| compound | symmetry | case | functional | remark | electron affinity [eV] | measured |
|---|---|---|---|---|---|---|
| α-LiSiNO | - | (100)-oriented surface, 5.2 Å film | GGA-PBEsol | - | 2.41 | - |
| alpha-caesium perrhenate | - | (001)-oriented surface, 7.3 Å film | r²SCAN | - | 2.96 | - |
| trigonal ordered GaSe0.5S0.5 | #164 | isolated sheet, 2 layers | PBE+D3(BJ) | - | 3.77 | - |
| 2H-tungsten disulphide | #194 | isolated sheet, 4 layers | optB88-vdW | - | 4.21 | WS2 (R3m): electron affinity 3.62 eV (film, 1 layer, inverse photoemission with UPS) |
| trigonal BeZn2S2Se | #156 | (11-20)-oriented surface, 7.5 Å film | WC | - | 3.32 | - |
| monoclinic La4N3H3 | #10 | (100)-oriented surface, 12.0 Å film | GGA-PBE | - | 2.18 | - |
| trigonal ordered Al0.5Ga0.5P | #156 | (11-20)-oriented surface, 9.7 Å film | GGA-PBE | - | 3.93 | - |
| ordered MoSe0.5S1.5 | - | isolated sheet | HSE | - | 3.87 | - |
| BN | F-43m | (110) surface, 9.0 Å film | LDA | - | 4.82 | BN (cubic, F-43m): electron affinity -0.3 eV |
| BaCeO2F2 | R3m | (11-20) surface, 4.1 Å film | GGA-PBE | - | 3.02 | - |
| 4H-SnS2 | P63mc | sheet, 3 layers | PBEsol+D3(BJ) | doubtful | 5.28 | SnS2 (P-3m1): electron affinity 4.24 eV |
| gallium(III) phosphide (GaP) | - | (110)-oriented surface, 11.7 Å film | r²SCAN | - | 4.14 | electron affinity 3.45 eV (single crystal, (110) face, cleaved surface, approximate preliminary value, photoemission) |